Calculated properties

formula & symmetry & system & theory & remark & result & expt. \\
\hline
hexagonal ordered GaSe$_{0.5}$S$_{0.5}$ & #186 & -0.5% isotropic strain within the (0001) plane & PBEsol+D3(BJ) & - & electron effective mass m* 0.45 m_e & - \\
trigonal ordered In$_{0.5}$Al$_{0.5}$N & #156 & +1.5% isotropic strain within the (0001) plane & AM05 & - & direction-averaged hole mass m$_h$ (harmonic mean) 0.396 m_e & - \\
tetragonal Co$_3$MoRh$_3$Ti & #99 & +1.6% isotropic strain within the (001) plane & DFT (LDA) & - & electronic density of states near the Fermi level (within about 0.2 eV) 0.892 states/eV per atom & - \\
orthorhombic GeHfO$_8$Si$_2$ & #44 & external pressure of 20 GPa & vdW-DF-cx & - & direction-averaged hole mass m$_h$ (harmonic mean) 1.458 m_e & - \\
monoclinic MgO$_2$Sn & #8 & - & DFT-PBE & - & atomic volume 16.3 Å^3/atom & - \\
tetragonal AlCdInTe$_4$ & #82 & - & GLLB-SC & - & electron effective mass m* 0.45 m_e & - \\
rhombohedral NaSeSnTe & #160 & external pressure of 8 GPa & DFT-PBEsol & - & a-axis lattice constant 3.962 Å; c-axis lattice parameter 20.61 Å; calculated density 6.191 g/cm³; ⟨d$_{NN}$⟩ 2.812 Å; average distance from the Sn site to its 6 nearest neighbors 2.849 Å & - \\
orthorhombic BiHf$_2$KO$_6$ & #25 & external pressure of 7.5 GPa & PET-OMAD-S+D3(BJ) (machine-learned potential) & - & atomic volume 13.0 Å^3/atom & - \\
hexagonal ordered Sn$_{0.5}$Si$_{0.5}$C & #186 & - & PBE+D3 & - & direction-averaged hole mass m$_h$ (harmonic mean) 0.540 m_e & - \\
orthorhombic tantala (Ta$_2$O$_5$) & #65 & - & PET-OMAD-S (machine-learned potential) & - & lowest ω$_{opt}$(Γ) (< 0 if imaginary) 19.35 1/cm & - \\
monoclinic GaIn$_2$N$_4$Sc & #8 & -1.5% equibiaxial strain in (001), other strain components zero & DFT (LDA) & - & electron effective mass m* 0.16 m_e & - \\
tetragonal O$_4$TaTi & #119 & - & DFT (LDA) & - & net spin moment 0.13 μB per atom & - \\
tetragonal ordered In$_{0.75}$Ga$_{0.25}$Se & #121 & - & DFT-PBEsol & without LO-TO splitting & highest optical phonon frequency at Γ 248 1/cm & - \\
tetragonal Al$_2$MoNbNi$_4$ & #123 & applied [001]–[100] shear of +4.5% & PET-OMat-S (machine-learned potential) & - & energy relative to the unstrained structure 6.335 meV per atom; shear stress σ$_s$ 3.438 GPa & - \\
thortveitite-type magnesium pyroarsenate & #12 & [100] axis strained uniaxially by +2% & DFT-PBE & - & a-axis lattice constant 6.747 Å; lattice parameter b 8.630 Å; c-axis lattice parameter 4.832 Å; calculated density 3.777 g/cm³; ⟨d$_{NN}$⟩ 1.776 Å; shortest As–neighbor distance in the first coordination shell 1.703 Å & Mg2As2O7 (C2/m): a = 6.567, b = 8.524, c = 4.739 Å (X-ray diffraction, on the paper's own axes); unstrained Mg2As2O7 (thortveitite type, C2/m): density 3.982 g/cm³ (directly measured density) \\
trigonal Cl$_6$GeZr & #162 & - & optB88-vdW & - & direction-averaged hole mass m$_h$ (harmonic mean) 0.891 m_e & - \\